DFT results

- CdMgSe2 (space group #115): r²SCAN+rVV10 bulk modulus B0 52 GPa
- Mn2O7Y2 (space group #227): r²SCAN+U bulk modulus B0 205 GPa
- C2InNb5 (space group #71): DFT (r2SCAN) bulk modulus B0 204 GPa
- PuNiIn5 (space group P4/mmm): DFT (r2SCAN) bulk modulus B0 72 GPa
- Fe5Ir3 (space group P4/mmm): DFT (r2SCAN) bulk modulus B0 235 GPa
- Nb8O14Sr (space group #55): DFT (r2SCAN) bulk modulus B0 190 GPa
- Li2Ni5Si (space group #55): DFT (r2SCAN) bulk modulus B0 155 GPa
- IrBi2 (space group P21/c): r²SCAN+rVV10 bulk modulus B0 108 GPa
- GeHfTe4 (space group #36): r²SCAN+D4 bulk modulus B0 26 GPa
- C15 TaV2 (space group Fd-3m): r²SCAN+rVV10 bulk modulus B0 212 GPa [measured: bulk modulus = 194 GPa (resonant ultrasound spectroscopy)]
- HgS2Sc4 (space group #63): DFT (r2SCAN) bulk modulus B0 91 GPa
- Cu4KMgO13V3 (space group #11): r²SCAN+U bulk modulus B0 98 GPa